Computed values

With PBEsol, we obtain for WTi2Ge6 (C222) a V/N of 15.2 A^3/atom.

Calculations on 3R-InCuO2 with r²SCAN yield a V/N of 13.7 A^3/atom. Experiment gives InCuO2 (R-3m) a volume of 13.60 Å³/atom (diffraction).

With PBEsol, we obtain for Au2Mn (I4/mmm) a V/N of 16.0 A^3/atom.

With PBEsol, we obtain for rock-salt BaO (Fm-3m) a V/N of 21.2 A^3/atom.

With PET-OMAD-S (machine-learned potential), we obtain for Ge2SiN4 (Pm) a V/N of 11.7 A^3/atom.

With PET-OMAD-S (machine-learned potential), we obtain for rock-salt SnSe (Fm-3m) a V/N of 26.3 A^3/atom. In the lab, it shows a volume of 27.27 Å³/atom (diffraction).

With PET-OMat-S (machine-learned potential), we obtain for Nb2WTaMo (Amm2) a V/N of 17.3 A^3/atom.

With PET-MAD-S 1.6+D3(BJ) (machine-learned potential), we obtain for TiZrCl8 (P2) a V/N of 26.1 A^3/atom.

Calculations on Ge2Sb2Se2Te3 (Cm) with PBEsol yield a V/N of 28.2 A^3/atom.

Calculations on 2H-MoTe2 (P6_3/mmc) with rev-vdW-DF2 yield a V/N of 25.4 A^3/atom. Experimentally, it has a volume of 24.96 Å³/atom (diffraction).

With PET-OMat-S (machine-learned potential), we obtain for Ti (Fm-3m) a V/N of 17.2 A^3/atom. In experiments on Ti (P63/mmc), the volume is 17.66 Å³/atom (diffraction).

With PBE, we obtain for TiZrBa2O6 (Fm-3m) a V/N of 14.1 A^3/atom.

Calculations on HfMgCaGe2 (Cmmm) with PET-OMat-S (machine-learned potential) yield a V/N of 20.9 A^3/atom.

Calculations on Mg2AsI (R3m) with PET-OMAD-S (machine-learned potential) yield a V/N of 31.2 A^3/atom.

Calculations on NiFeSi2 (P2_1) with PET-OMat-S (machine-learned potential) yield a V/N of 11.0 A^3/atom.

Calculations on Sn2S3Se (C2/m) with r2SCAN+D3(BJ) yield a V/N of 23.9 A^3/atom.